First-principles data

| formula | symmetry | case | theory | remark | result | experiment |
|---|---|---|---|---|---|---|
| Y2C electride | R-3m | (10-11) surface, 15.2 Å film | r2SCAN | - | γ_surf 1.25 J/m² | - |
| CrLa2O6 | No. 15 | - | r²SCAN+rVV10 | - | calculated VBM–CBM gap 2.20 eV | band gap = 2.39 eV (powder, diffuse reflectance absorption edge) |
| MoW3Ta3 | No. 160 | (11-20) facet, 6.8 Å thick film | EAM (force field) | - | γ_surf 2.29 J/m² | - |
| Mo3Hf | No. 71 | - | r2SCAN | - | D(E) averaged from about 0.4 eV below to about 0.4 eV above E_F 0.637 states/eV per atom; polycrystalline shear modulus in the Voigt-Reuss-Hill approximation 83.65 GPa; modulus of elasticity (Hill average) 222.1 GPa; ν_H 0.327; isotropic aggregate V_P 5.311 km s⁻¹; speed of sound (shear waves, polycrystal) 2.691 km s⁻¹ | - |
| Co2IrW | No. 63 | - | MACE-MPA-0 (machine-learned potential) | - | average volume per atom 12.7 A^3/atom | - |
| CdPbOCl2 | No. 14 | (0 1 0) facet, 18.1 Å thick film | HSEsol | - | calculated direct gap E_g,dir 4.425 eV | - |
| YPt2Cu | I4/mmm | (100) surface, 8.2 Å film | r²SCAN+SOC | - | work function 3.65 eV | - |
| NiNa2O2 | No. 36 | Ga_Ni, site fraction 1/6 | r²SCANh | - | calculated largest E_g near the Fermi energy 1.165 eV; calculated energy gap between occupied and unoccupied states 0.433 eV; net spin magnetic moment per cell 1 Bohr magnetons; largest local spin magnetic moment μ_spin 0.536 Bohr magnetons | - |
| Cd3PbS4 | No. 8 | Cl_S (next to 3 Cd), site fraction 1/16 | r²SCAN+rVV10 | doubtful: it includes the strain energy of another functional's geometry | energy of substitution 0.42 eV | - |
| ZnCd2MgS4 | No. 160 | Zn_Mg (q = 0), pure-element reservoirs, 32-atom supercell | optB88-vdW | doubtful: it includes the strain energy of another functional's geometry | defect formation enthalpy ΔH_f 1.49 eV | - |
| TaPt2 | Pnma | (001) surface, 17.0 Å film | r2SCAN | - | γ_surf 2.19 J/m² | - |
| Ni6CoFe3 | No. 11 | (0 1 0) facet, 6.0 Å thick film | r²SCAN+rVV10 | - | magnetic moment 1.54 μ_B/atom | - |
| W5Ta3C3N5 | No. 6 | Va_N (q = 0) (site 3 of 5), 32 atoms per supercell | PBEsol | - | D(E) averaged from about 0.4 eV below to about 0.4 eV above E_F 0.447 states/eV per atom | - |
| CsH4AlO2F4 | C2/c | neutral H interstitial, 24-atom cell | r²SCAN+D3(BJ)-ATM | - | calculated largest E_g near the Fermi energy 4.145 eV; calculated energy gap between occupied and unoccupied states 4.145 eV | - |
| AlFe3Y2 | No. 194 | - | BEEF-vdW | - | D(E) averaged from about 0.4 eV below to about 0.4 eV above E_F 0.979 states/eV per atom; spin polarisation near the Fermi level -33.26 %; largest local spin magnetic moment μ_spin 1.676 Bohr magnetons | - |
| gadolinium ditelluride | No. 129 | - | PBEsol | - | average volume per atom 28.4 A^3/atom | - |